fergusonite LaNbO4 [C2/c]
functional: GGA-PBEsol
ε(0): 23.9
experimental value: static permittivity = 19.3 (powder, microwave dielectric measurement)

ordered PbSi₀.₅Ge₁.₅ [Cm], 6 GPa
functional: GGA-PBEsol
remark: without LO-TO splitting
ω_max(Γ): 409 cm⁻¹

AlB₂PAs₂ [Imm2], uniaxial strain ε = +1.2% along [010]
functional: PET-OMat-S (machine-learned potential)
E_strained − E_unstrained: 1.419 meV atom⁻¹
applied uniaxial stress (σ > 0 for tension): 2.387 GPa

AsOF [P-1], 4 GPa
functional: r²SCAN+D3(BJ)
computed minimum direct band gap: 4.461 eV

NiRuNb₂ [P4/mmm]
functional: HSE06
remark: without LO-TO splitting
ω_max(Γ): 257 cm⁻¹

ScRbGeBr₃Cl₃ [P1]
functional: LDA
average electronic part of the relative permittivity: 3.549
n_avg (long-wavelength limit, mean over directions): 1.884

Mg₃RbKGeP₄ [P2], uniaxial strain ε = +1.2% along [001]
functional: HSE06
length of lattice vector a: 5.969 angstrom
unit cell dimension b: 5.979 angstrom
c lattice constant: 7.747 angstrom
calculated density: 2.557 g/cm^3
mean nearest-neighbour (NN) spacing: 2.681 angstrom
shortest bond length from P to its first coordination sphere: 2.398 angstrom

AlGaSc₂N₄ [P2/m], uniaxial strain ε = +1% along [100]
functional: PBEsol on HSE06 bands+SOC
direction-averaged μ_e at 300 K: 303.3 cm²/Vs
μ_e along the stress axis at 300 K: 314.7 cm²/Vs
electron mobility μ_e at 300 K averaged over directions normal to the stress axis: 297.7 cm²/Vs
p-type carrier mobility at 300 K (orientational average): 157.5 cm²/Vs
longitudinal hole mobility μ_h (along the stress, T = 300 K): 319.2 cm²/Vs
average hole mobility perpendicular to the stress at 300 K: 76.67 cm²/Vs

SnCs₂Br₄I₂ [I4/mmm]
functional: LDA
E_form: -1.50 eV atom⁻¹

rock-salt TaC, biaxial ε_∥ = +0.8%, (110) plane
functional: r²SCAN
remark: doubtful
total EPC strength λ: 1.044
electronic mean free path at T = 300 K: 3.341 nm
experimental value: unstrained TaC (Fm-3m): electron–phonon coupling constant = 0.62

ordered In₂.₅Ga₀.₅S₄ [I-4], uniaxial strain ε = +2% along [110]
functional: r²SCAN
N(E) within ~0.4 eV of E_F: 0.252 states/eV per atom
E_strained − E_unstrained: 2.088 meV atom⁻¹
applied uniaxial stress (σ > 0 for tension): 1.354 GPa

CrNaCsCl₆ [P312], constrained to the CsNaMoCl₆ lattice
functional: GGA-PBEsol
lowest optical phonon frequency at Γ (imaginary shown as negative): 14.44 cm⁻¹

Y2RhGe [Amm2]
functional: HSE06
cell volume per atom: 22.1 Å³ per atom

Al₃Ni₂V [P4/mmm]
functional: optB88-vdW
cell volume per atom: 12.8 Å³ per atom

VZr₄HfN₆ [P3m1]
functional: HSE06
remark: not the ground state; doubtful: it includes the strain energy of another functional's geometry
E_form: -1.66 eV atom⁻¹

Cu₄ScMg [F-43m]
functional: HSE06
N(E) within ~0.2 eV of E_F: 0.421 states/eV per atom
G_Hill: 53.53 GPa
polycrystalline Young's modulus (Hill): 135.6 GPa
elastic modulus C11: 154.1 GPa
elastic modulus C12: 67.88 GPa
elastic modulus C44: 61.89 GPa